1. Sn4S5Se3 (Pm), Pm order with 50% unlike pairs: revTPSS calculated Eg (direct) 0.965 eV [observed: SnS1.25Se0.75 (alloy, P-3m1): optical gap 1.71 eV (300 K, piezoreflectance)]
2. Al3B3N5P (P3m1): PBE+D3(BJ) lattice parameter a 2.977 angstrom, c-axis lattice parameter 18.57 angstrom, ρ 2.498 g/cm^3, average nearest-neighbour interatomic distance 1.726 angstrom, min. N–1NN distance 1.719 angstrom, maximum first-shell N–neighbour separation r_max 1.719 angstrom
3. ordered SrI0.25Br1.75 (Cm): TPSS (remark: doubtful) hole effective mass (harmonic mean over directions) 2.297 mₑ
4. Ni5PtCo3Fe3 (Pm), +2.4% [001] uniaxial strain: DFT (PBEsol) calculated energy gap 0.00 eV
5. Cd4HgSe2Te3 (Imm2), +1% biaxial strain in the (100) plane: HSE06+D3(BJ) calculated energy gap 0.90 eV
6. iron (Fe) (Fm-3m), FM: DFT (PBEsol) density of states N(E) averaged over approximately EF ± 0.4 eV 1.654 states/eV per atom, spin polarisation of the electronic states near the Fermi level -2.12 %
7. Na2Mn2AsSb (P4mm): RPBE highest spin moment of any atom 3.437 μB
8. TiCu (P63/mmc): MACE-MPA-0 (machine-learned potential) min. optical phonon freq. at Γ (imag. as negative) 95.27 cm-1
9. GaBP2 (R3m): SevenNet-0 (machine-learned potential) E_form -0.18 eV atom⁻¹
10. zinc-blende gallium nitride: PBE+D3(BJ) mean high-frequency relative permittivity 6.106, long-wavelength index of refraction (isotropic average) 2.471, linear birefringence (e-ray index minus o-ray index) 0.000 [observed: electronic permittivity 5.35 (zinc blende, single crystal, 300 K), refractive index 2.5 (zincblende, at 413 nm)]
11. MnBaGe (P4/nmm): DFT-LDA density of states N(E) averaged over approximately EF ± 0.2 eV 0.634 states/eV per atom, highest spin moment of any atom 3.117 μB [observed: ordered moment 3.7 μB (powder, for Mn, neutron diffraction)]
12. Nb3ZrSi2Ge2 (Pmm2), P = 12 GPa: DFT (PBE) density of states N(E) averaged over approximately EF ± 0.2 eV 0.493 states/eV per atom